First-principles data

Calculations on ZnMn3N (Pm-3m) with DFT-PBEsol yield an average volume per atom of 10.6 Å³ per atom. Experimentally, ZnMn3N (Pm-3m) has a volume of 11.88 Å³/atom (diffraction).